Calculated properties

1. AgCrS2 (R3m): PBE+U highest spin magnetic moment among all atomic sites 3.288 μB; vs experiment: ordered moment 2.66 μB (for Cr, at 1.5 K, by neutron diffraction, on a powder)